DFT results

Sb2SeTe2, sheet | DFT (PBEsol) | lowest zone-center optical phonon frequency (negative if imaginary) 50.53 cm⁻¹
NbSnS4 in No. 12 | rev-vdW-DF2 | V/N 21.6 Å3/atom
GeSi2O6 in C222, +2% uniaxial strain along [001], other dimensions held | DFT (PBE) | average nearest-neighbor distance ⟨d_NN⟩ 1.655 Å
TaSiC2 in No. 186, keeping the TiSiC2 lattice | DFT (PBEsol) | average nearest-neighbor distance ⟨d_NN⟩ 1.918 Å | mean Ta-site bond distance (CN = 4) 2.033 Å
Hf3Sn3N8 in No. 166, (11-20)-plane biaxial strain: -1% | DFT (PBE) | V/N 13.4 Å3/atom
VHfSSe3 in No. 156, -2% [11-20] uniaxial strain | PBE+D3(BJ) | DOS within ~0.2 eV of E_F 0.320 states/eV per atom | spin polarization around the Fermi energy 50.39 % | maximum atom-resolved spin moment 1.126 Bohr magnetons | energy relative to the unstrained structure 3.026 meV per atom | uniaxial normal stress (compression negative) -2.192 GPa
Pb2BiVO6 in No. 123 | DFT (PBEsol) (remark: not the ground state) | DOS within ~0.2 eV of E_F 0.198 states/eV per atom | spin polarization around the Fermi energy 71.22 % | maximum atom-resolved spin moment 0.926 Bohr magnetons
LaScO3 in No. 156 | MACE-MPA-0 (machine-learned potential) (remark: doubtful: the cell is unstable against strain in DFT) | second-order elastic constant C11 152.1 GPa | second-order elastic constant C12 132.8 GPa | second-order elastic constant C13 61.98 GPa | second-order elastic constant C33 117.4 GPa | second-order elastic constant C44 45.23 GPa
FeCo2Pt in No. 25, +2.4% [010] uniaxial strain | LDA (VWN) | DOS within ~0.2 eV of E_F 0.995 states/eV per atom | spin polarization around the Fermi energy -50.58 % | maximum atom-resolved spin moment 2.694 Bohr magnetons
TiSiC2 in No. 186 | AM05+SOC | effective mass of electrons 0.37 m₀
WSnS2Se2 in No. 8 | PET-MAD-S 1.6 (machine-learned potential) (remark: doubtful: it includes the strain energy of another functional's geometry) | formation energy per atom -0.30 eV atom⁻¹
Zr3HfO8 in No. 25 | DFT-LDA | density ρ 7.471 g/cm³ | average nearest-neighbor distance ⟨d_NN⟩ 2.067 Å | a-axis length 3.554 Å | b 7.107 Å | lattice constant c 5.105 Å | mean Hf-site bond distance (CN = 4) 2.058 Å
Gd2GeSi in No. 38, (001)-plane biaxial strain: -0.8% | PET-OMat-S (machine-learned potential) | V/N 22.9 Å3/atom
Al2O3 in P-3m1 | MACE-MPA-0 (machine-learned potential) (remark: without LO-TO splitting) | ω_max(Γ) 696 cm⁻¹; vs experiment: Al2O3 (corundum, R-3c): highest zone-centre phonon 751 cm⁻¹ (ceramic, Raman backscattering)
BaFe2P2Cl2 in No. 12 | DFT (PBEsol) | formation energy per atom -0.65 eV atom⁻¹
Cd5S3Se2 in R3m | DFT (PBEsol) | effective mass of electrons 0.08 m₀